Cs2KHoCl6 (space group Fm-3m) by GGA-PBEsol => mean atomic volume 33.9 Å^3/atom
Fe4CoNi3 (space group P4mm) by MEAM (force field) => mean atomic volume 11.4 Å^3/atom
AlSb (space group Cmcm) by GGA-PBEsol => mean atomic volume 22.5 Å^3/atom [measured: AlSb (F-43m): volume 28.86 Å³/atom (diffraction)]
LaIr3 (space group R-3m), at 12 GPa by PET-OMat-S (machine-learned potential) => mean atomic volume 17.7 Å^3/atom
Ga3P2As (space group Imm2) by GGA-PBE => mean atomic volume 22.0 Å^3/atom
Na6Cl5Br (space group Cmmm), -1% biaxial strain parallel to (010) by GGA-PBE => mean atomic volume 23.4 Å^3/atom
CdZnW2O8 (space group P2), +1.6% uniaxial strain along [001] by CHGNet 0.3.0 (machine-learned potential) => mean atomic volume 12.5 Å^3/atom
KSbF6 (space group P4_2/mcm) by WC => mean atomic volume 17.6 Å^3/atom
Li4InVO6 (space group Cm), -0.5% biaxial strain parallel to (001) by PET-OMat-S (machine-learned potential) => mean atomic volume 12.0 Å^3/atom
ordered Sn0.5Si0.5O2 (space group Cmmm), -0.5% biaxial strain parallel to (001) by PET-OMAD-S (machine-learned potential) => mean atomic volume 9.9 Å^3/atom
MnNiP (space group P-62m), +1.6% biaxial strain in the (0001) plane by PET-OMat-S (machine-learned potential) => mean atomic volume 11.5 Å^3/atom
SrPd2BiP (space group I4mm) by r²SCAN => mean atomic volume 21.9 Å^3/atom
T2-Mo5B2Si by MACE-MPA-0 (machine-learned potential) => mean atomic volume 12.6 Å^3/atom [measured: volume 12.47 Å³/atom (diffraction)]
Zn2HfSiO6 (space group R3) by SevenNet-l3i5 (machine-learned potential) => mean atomic volume 10.5 Å^3/atom
Sn2Si6C7Ge (space group P3m1), +1.6% biaxial strain parallel to (0001) by PET-MAD-S 1.6 (machine-learned potential) => mean atomic volume 13.1 Å^3/atom
rocksalt NbN by SCAN => mean atomic volume 10.6 Å^3/atom [measured: volume 10.57 Å³/atom (diffraction)]
GeSb2Se4 (space group I-4m2) by MACE-MPA-0 (machine-learned potential) => mean atomic volume 26.5 Å^3/atom
ordered Ge0.75Si0.25O2 (space group P2/m) by LDA => mean atomic volume 8.7 Å^3/atom
Pd4Ni2Ge3 (space group Amm2) by GGA-PBEsol => mean atomic volume 13.8 Å^3/atom
TlGaSeTe (space group P3m1) by PBE+D3(BJ) => mean atomic volume 30.2 Å^3/atom
Be2RuPt (space group P4/mmm), at 8 GPa by PW91 => mean atomic volume 10.8 Å^3/atom
spinel FeCr2S4, at 4 GPa by GGA-PBE => mean atomic volume 16.5 Å^3/atom [measured: FeCr2S4 (Fd-3m) at ambient pressure: volume 17.85 Å³/atom (diffraction)]
Ga2GeSiO7 (space group Cm) by GGA-PBEsol => mean atomic volume 10.9 Å^3/atom
RuNiGe4 (space group R-3m) by GGA-PBE => mean atomic volume 16.9 Å^3/atom